Calculated properties

Zr [Fm-3m], (110) surface, 11.0 Å film | PBEsol | E_vac − E_F: 3.3 eV; vs measured: Zr (P63/mmc): work function = 4.21 eV (polycrystal, thermionic)
Hf3ScC2S2 (11-20) surface [No. 156], 5.0 Å film | r2SCAN | E_vac − E_F: 3.3 eV
NbTi2 (001) surface [No. 139], 17.5 Å film | PBEsol | E_vac − E_F: 3.4 eV
Cu7Au6 (10-11) surface [No. 166], 8.4 Å film | LDA | E_vac − E_F: 5.0 eV
SrCaAuAg, (110) film, about 8 Å thick | MS-PBEl | E_vac − E_F: 2.5 eV
CaScPt2Al [I-4m2], (100) surface, 12.5 Å film | PBEsol | E_vac − E_F: 3.5 eV
PdFeYSi2 (100) surface [No. 119], 11.8 Å film | PBEsol | E_vac − E_F: 4.2 eV
MgNi5P2 [Immm], (010) surface, 12.7 Å film | BEEF-vdW | E_vac − E_F: 4.4 eV
AgW5, (010) surface slab, about 14 Å thick ({100} on the underlying cubic axes) | LDA | E_vac − E_F: 4.1 eV
AuCaSr2 (001) surface [No. 62], 10.7 Å film | r2SCAN | E_vac − E_F: 2.5 eV
YPt2Al [R-3m], (11-20) surface, 8.7 Å film | rev-vdW-DF2 | E_vac − E_F: 4.5 eV
U2PN2 (11-20) surface [No. 164], 7.5 Å film | r2SCAN (remark: doubtful) | E_vac − E_F: 3.0 eV
hcp ruthenium (10-11) surface, 6.1 Å film | r²SCAN+D3(BJ)-ATM | E_vac − E_F: 4.9 eV; vs measured: Ru (hcp, P63/mmc): work function = 4.71 eV (298 K)
Bi2AsTe [R-3m], (10-10) surface, 7.8 Å film | LDA | E_vac − E_F: 4.6 eV
Al2Co3Si (110) surface [No. 123], 7.9 Å film | r2SCAN | E_vac − E_F: 5.0 eV
MnCaSb2 (101) surface [No. 129], 11.9 Å film | PBEsol (remark: not the ground state) | E_vac − E_F: 4.2 eV
Ni5Pd7 (100) surface [No. 12], 16.3 Å film | r2SCAN | E_vac − E_F: 4.8 eV
Ru6Hf2C (111) surface [No. 225], 18.3 Å film | HSE06 | E_vac − E_F: 4.5 eV
V4SiSb2 (101) surface [No. 140], 8.4 Å film | WC | E_vac − E_F: 4.3 eV
ZnAgSc4 (110) surface [No. 123], 6.9 Å film | r2SCAN | E_vac − E_F: 3.2 eV
SnZnRh (110) surface [No. 216], 10.7 Å film | HISS | E_vac − E_F: 4.5 eV
Au6SrSi (10-10) surface [No. 166], 3.9 Å film | HSE06 | E_vac − E_F: 4.1 eV
In6P2As3Sb [P2/m], (110) surface, 6.9 Å film | PBEsol | E_vac − E_F: 4.5 eV
FeNi6 [R-3], (10-11) surface, 8.2 Å film | HISS | E_vac − E_F: 4.1 eV
Ga-III [I4/mmm], (101) surface, 9.5 Å film | PBEsol+D3 | E_vac − E_F: 4.1 eV; vs measured: Ga (Cmce): work function = 4.2 eV
CuClI (100) surface [No. 2], 12.1 Å film | HSE06 | E_vac − E_F: 6.5 eV
AlNi2Mg (110) surface [No. 225], 8.3 Å film | PBEsol | E_vac − E_F: 4.3 eV
NiNb2Ge2 (100) surface [No. 12], 8.6 Å film | PBEsol | E_vac − E_F: 4.3 eV
Rh4Ir (10-11) surface [No. 166], 6.9 Å film | r2SCAN | E_vac − E_F: 4.8 eV
Ti2Ge (10-10) surface [No. 194], 11.6 Å film | PBEsol | E_vac − E_F: 4.2 eV
Co2Sc5 (001) surface [No. 15], 15.8 Å film | r²SCAN+rVV10 | E_vac − E_F: 3.4 eV
La6CN2 [P-1], (001) surface, 8.3 Å film | HSE06 | E_vac − E_F: 2.5 eV